rhombohedral YLiSe$_{2}$ (R$\bar{3}$m, No. 166) | DFT-PBEsol | frequency of the lowest Γ-point optical mode (negative values denote imaginary frequencies): 130.2 1/cm | ε$_{∞}$ (isotropic average): 7.166 | isotropically averaged linear thermal expansion coefficient (TEC) at room temperature: 20.73 ppm/K | in-plane (⊥ c) coefficient of linear thermal expansion at room temperature: 16.59 ppm/K | linear thermal expansion coefficient parallel to the c axis at room temperature: 29.02 ppm/K | average Grüneisen parameter at room temperature: 1.567
fluorite-type Ga$_{2}$Au, at 2.5 gigapascals | DFT-PBEsol | resistivity ρ at 300 K: 9.0 μΩ·cm [experiment: Ga2Au (Fm-3m) at ambient pressure: resistivity = 13 μΩ cm (295 K, quoted from Jan et al.)]
rock salt LiF | TPSS | calculated bandgap: 9.52 eV [experiment: band gap = 14.2 eV (bulk)]
tetragonal SnCs$_{2}$Br$_{5}$Cl (I4mm, No. 107) | DFT-PBEsol | average electron effective mass: 0.37 m0
antifluorite Rb2Se (Fm-3m), +0.75% biaxial strain in the (001) plane | HSE06@PBE | calculated bandgap: 2.61 eV
rock-salt SrTe (Fm-3m), at 1 GPa | MS2 | average electron effective mass: 0.35 m0
rhombohedral Ba$_{2}$NCl (R$\bar{3}$m, No. 166) | vdW-DF2 | calculated min. direct gap: 1.358 eV
B2 RuGa (Pm-3m), +2% biaxial strain in the (110) plane | DFT-PBEsol | N(E) within ~0.2 eV of E$_{F}$: 0.927 states/eV per atom | ⟨v$_{F}$⟩: 4.649 10⁵ m/s | Drude ħω_p (rms average over x, y and z): 7.428 eV | direction-averaged ρλ: 5.715 10⁻¹⁶ Ω m² | total energy per atom referenced to zero strain: 12.49 meV per atom | direction-averaged in-plane stress σ$_{ip}$ (positive for tension): 7.137 GPa